Simulation summary

1. tetragonal Cu₂SiO₄ [#122], (001)-plane biaxial strain: +1.6%: hybrid DFT (HSE06) highest spin moment of any atom 0.804 μB, strain energy 3.323 meV atom⁻¹, avg. in-plane stress (+ = tension) 2.994 GPa
2. wolframite-type nickel(II) molybdate [#13], (010)-plane biaxial strain: +2%: r2SCAN+rVV10 (remark: not the ground state) highest spin moment of any atom 1.679 μB [expt.: unstrained NiMoO4 (C2/m): ordered moment = 1.62 μB (for Ni, 1.5 K, neutron powder diffraction)]
3. MnTiF6 [Fm-3m]: DD-r2SCANH highest spin moment of any atom 4.526 μB
4. rhombohedral Ba₂OsBiO₆ (barium osmium bismuth oxide) [#148], at a pressure of 6 GPa: r2SCAN+rVV10 (remark: not the ground state) highest spin moment of any atom 1.596 μB